Computed values

| Crystal | Space group | Case | Functional | Result | expt. |
|---|---|---|---|---|---|
| PbHg10TcSe4S8 | P1 | - | r²SCAN+rVV10 | formation energy -0.16 eV/atom | - |
| CuSbF6 | R-3, rhombohedral | - | r2SCAN | density 4.18 g/cm³; cohesive energy 3.64 eV/atom; states at Fermi level 0.17 per eV per atom | - |
| ThPt3 | Pm-3m | - | r2SCAN | density 18.09 g/cm³; energy above competing phases 32 meV/atom; cohesive energy 6.85 eV/atom; states at Fermi level 0.34 per eV per atom | - |
| (001)-oriented ScNiC2 surface | P4/nmm, tetragonal | sites: 1 | RPA, on RPBE's structures | adsorption energy of H in the RPA -0.08 eV; adsorption energy of CO in the RPA -0.18 eV; adsorption energy of H less that of CO in the RPA 0.10 eV | - |
| SrAcAlTiO6 | F-43m, cubic | - | HSE06 | formation energy -3.35 eV/atom | - |
| Hf2Te | C2/m, monoclinic | - | r2SCAN | elongation of the equilibrium shape 1.55; flatness of the equilibrium shape 1.38; share of the equilibrium shape on its main form of face 42 %; mean surface energy of the equilibrium shape 0.90 J/m²; formation energy of a 5 nm particle -0.371 eV per atom; sphericity of the equilibrium shape 0.84 | - |
| LiZnBe3AsTe3 | P3m1 | - | r2SCAN | net magnetic moment 0.00 μB/atom | - |
| AuI | Cmcm | - | HSE06 | theoretical least direct gap 1.05 eV | - |
| KBi2 | P21/m | - | r²SCAN+rVV10 | bulk modulus 18 GPa | - |
| NaYOs3Si3 | P4/nmm, tetragonal | - | r2SCAN | volume 17.8 Å³/atom | - |
| (10-11)-oriented AlRuO3 surface | R32, rhombohedral | - | r2SCAN | surface energy 2.13 J/m2 | - |
| inverse spinel MgFe2O4 | P4_122, tetragonal | - | r2SCAN | bulk modulus 183 GPa | MgFe2O4 (spinel, Fd-3m): bulk modulus = 170.5 GPa (300 K, powder XRD equation of state) |